Co₂Tb₃Zn₃ (Cmcm, #63) by r²SCAN -> V/N 19.3 Å^3/atom
Ag₂CdO₄Si (I4̄, #82) by r²SCAN -> crystal density 6.57 g/cm³, energy relative to competing phases 79 meV/atom
CoPd₃Sc₄ (Im3̄m, #229) by r²SCAN -> crystal density 6.64 g/cm³, energy relative to competing phases 18 meV/atom, energy of cohesion 4.89 eV/atom, DOS at the Fermi level 0.50 per eV per atom
GeO₃Sr (R3̄, #148) by HSE -> theoretical smallest direct gap 5.66 eV; vs experimental value: GeO3Sr (cubic perovskite, Pm-3m): smallest direct gap = 3.5 eV
LuZnGaO4 (P2/m) by r²SCANh (remark: without LO-TO splitting) -> ω_max(Γ) 679 cm⁻¹
Mg₃S₂Se (P3̄m1, #164), temperature: 300 by r²SCAN+rVV10 -> lattice thermal conductivity κ_L in the c direction at 300 K from the phonon BTE with the r2SCAN functional 5.69 W/(m·K)
In₅La₃O₁₂ (Ia3̄d, #230) by r²SCANh -> static dielectric constant 14.5
C₅Hf₅Ti (C2/m, #12), (101)-oriented surface by r²SCAN -> surface formation energy 1.82 J m-2
BiIn3S4 (Cc) by the Bethe-Salpeter equation for an X-ray absorption spectrum (on r²SCAN's bands) (remark: at one of S's 4 sites) -> Bethe–Salpeter S 1s photoabsorption cross section at the lowest-energy peak 0.29 Mb
AgCd₂GaTe₄ (I4̄2m, #121) by r²SCAN+rVV10 -> κ_L along a at 300 K (BTE, r2SCAN) 2.02 W/(m·K), lattice thermal conductivity along the b axis at 300 K (BTE, r2SCAN) 2.02 W/(m·K), lattice thermal conductivity κ_L in the c direction at 300 K from the phonon BTE with the r2SCAN functional 2.08 W/(m·K), phonon MFP at 50% of cumulative κ_L at 300 K from the Boltzmann transport equation with r2SCAN 76.1 nm, Tr(κ_L)/3 of the isotopically pure material at 300 K (BTE, r2SCAN functional) 2.05 W/(m·K), four-phonon scattering rate of heat-carrying phonons normalized to their total rate at 300 K (Boltzmann equation, r2SCAN functional) 27.1 %
Sc6GeS5 (C2/m) by phonons alone in r²SCAN, at 300 K -> electron λ_mfp (300 K, r2SCAN, any SOC correction applied) 5.3 nm, phonon-limited electrical resistivity at 300 K 24.76 μΩ cm
CuLiO (I4/mmm, #139) by TASK -> theoretical TASK band gap indirectness (E_dir − E_g) 0.47 eV
wurtzite GaN (P63mc) by HISS -> theoretical HISS band gap 4.05 eV, theoretical excess of the smallest direct bandgap over the fundamental bandgap at the HISS level 0.00 eV; vs experimental value: band gap = 3.4 eV (bulk)
CuMg₄Y (Cmmm, #65) by Meep, on r²SCAN -> wire-grid extinction ratio (ER) at λ = 193 nm 1.0 dB, optical transmission through the wire-grid polarizer (WGP) at 193 nm 19 %
CrCu₆O₈ (Fm3̄m, #225) by r²SCAN+U -> theoretical smallest direct gap 0.74 eV
FeSi-type MnSi by optB86b-vdW -> magnetic moment 0.48 μB per atom; vs experimental value: saturation moment per atom = 0.2 μB (B20, spontaneous moment per Mn; helimagnetic in zero field)